{"compound": "monoclinic VBiO5", "space_group": "C2/c, #15", "method": "PET-OMat-S+D3(BJ) (machine-learned potential)", "cell volume per atom [Å³/atom]": 15.9}
{"compound": "Ag2Ga2S3Te", "space_group": "C2", "system": "-0.75% biaxial strain in the (010) plane", "method": "hybrid DFT (HSE06)", "cell volume per atom [Å³/atom]": 23.7}
{"compound": "rhombohedral CsNa2BiBr6", "space_group": "R3, #146", "system": "-1.2% biaxial strain in the (0001) plane", "method": "WC", "cell volume per atom [Å³/atom]": 34.9}
{"compound": "rhombohedral YSc2AlN4", "space_group": "R3m, #160", "method": "MACE-MPA-0+D3(BJ) (machine-learned potential)", "cell volume per atom [Å³/atom]": 11.2}
{"compound": "monoclinic ordered Pt4Sn0.5Ge0.5", "space_group": "C2/m, #12", "method": "DFT-PBEsol", "cell volume per atom [Å³/atom]": 16.8}
{"compound": "tetragonal AgMnCdAlO4", "space_group": "I-4, #82", "method": "DFT (LDA)", "cell volume per atom [Å³/atom]": 13.0}
{"compound": "orthorhombic CuAl7", "space_group": "Cmmm, #65", "method": "PET-MAD-S 1.6 (machine-learned potential)", "cell volume per atom [Å³/atom]": 15.2}
{"compound": "cubic Ir3Rh", "space_group": "Pm-3m, #221", "method": "rSCAN", "cell volume per atom [Å³/atom]": 14.1}
{"compound": "MoRu3Ge2", "space_group": "P4/mmm", "method": "DFT (LDA)", "cell volume per atom [Å³/atom]": 13.6}
{"compound": "cubic Sr2AlAsO6", "space_group": "Fm-3m, #225", "method": "PET-OMat-S (machine-learned potential)", "cell volume per atom [Å³/atom]": 11.1}
{"compound": "orthorhombic TiVSi2", "space_group": "Immm, #71", "method": "MACE-MPA-0 (machine-learned potential)", "cell volume per atom [Å³/atom]": 13.7}
{"compound": "WC-type ZrSe", "method": "r2SCAN+rVV10", "cell volume per atom [Å³/atom]": 19.9}
{"compound": "V2TaIr", "space_group": "P42/mmc", "method": "hybrid DFT (HSE06)", "cell volume per atom [Å³/atom]": 14.6}
{"compound": "Ag2MgSiS3Se", "space_group": "Cm", "method": "DFT (r2SCAN)", "cell volume per atom [Å³/atom]": 22.5}
{"compound": "tetragonal In2GaAsSb2", "space_group": "P-4m2, #115", "system": "at 6 GPa", "method": "DFT (LDA)", "cell volume per atom [Å³/atom]": 27.1}
{"compound": "orthorhombic Al3Ga2P3Se3", "space_group": "Pmm2, #25", "method": "SCAN+rVV10", "cell volume per atom [Å³/atom]": 22.2}
{"compound": "trigonal ordered Mg0.5Hg0.5Te", "space_group": "P3m1, #156", "method": "WC", "cell volume per atom [Å³/atom]": 34.0}
{"compound": "tetragonal AuZn2Al", "space_group": "I-4m2, #119", "method": "PET-OMat-S (machine-learned potential)", "cell volume per atom [Å³/atom]": 15.8}
{"compound": "orthorhombic Cs2CaTe2", "space_group": "Ibam, #72", "method": "PET-OMat-S (machine-learned potential)", "cell volume per atom [Å³/atom]": 51.6}
{"compound": "Hf2Ge", "space_group": "I4/mcm", "method": "DFT (r2SCAN)", "cell volume per atom [Å³/atom]": 19.2}
{"compound": "MgCu2SiS2Se2", "space_group": "C2", "method": "optB88-vdW", "cell volume per atom [Å³/atom]": 21.2}
{"compound": "ZnAu", "space_group": "R-3m", "system": "1 + 1 superlattice", "method": "PET-OMat-S (machine-learned potential)", "cell volume per atom [Å³/atom]": 16.6, "lab value": "ZnAu (Pm-3m): volume = 15.58 Å³/atom (diffraction)"}
{"compound": "tetragonal YVS4", "space_group": "I4_1/a, #88", "method": "DFT-PBEsol", "cell volume per atom [Å³/atom]": 20.9}
{"compound": "Zr6Ga2Al", "space_group": "P-62m", "method": "PET-OMAD-S (machine-learned potential)", "cell volume per atom [Å³/atom]": 20.3}
{"compound": "trigonal GeSiC", "space_group": "P3m1, #156", "method": "DFT-PBEsol", "cell volume per atom [Å³/atom]": 13.8}
{"compound": "TaNb2Mo2Rh", "space_group": "I4mm", "method": "r2SCAN+SOC", "cell volume per atom [Å³/atom]": 16.5}
{"compound": "tetragonal ZrCo2Sb2", "space_group": "I4/mmm, #139", "method": "DFT (r2SCAN)", "cell volume per atom [Å³/atom]": 17.9}
{"compound": "AlAu3", "space_group": "Pm-3m", "method": "r2SCAN+D3(BJ)", "cell volume per atom [Å³/atom]": 16.5}
{"compound": "BaAgSb", "space_group": "P-6m2", "method": "SCAN", "cell volume per atom [Å³/atom]": 31.5, "lab value": "BaAgSb (P63/mmc): volume = 30.99 Å³/atom (diffraction)"}
{"compound": "monoclinic Cd3In2GaP3Se3", "space_group": "Cm, #8", "system": "at 3 GPa", "method": "MACE-MPA-0+D3(BJ) (machine-learned potential)", "cell volume per atom [Å³/atom]": 24.8}
{"compound": "orthorhombic Ir2RhAl3", "space_group": "Cmmm, #65", "system": "+2% biaxial strain in the (001) plane", "method": "hybrid DFT (HSE06)", "cell volume per atom [Å³/atom]": 13.6}
{"compound": "Cd3Zn2Te5", "space_group": "R3m", "system": "+3% uniaxial strain along [11-20]", "method": "Stillinger-Weber (force field)", "cell volume per atom [Å³/atom]": 31.9}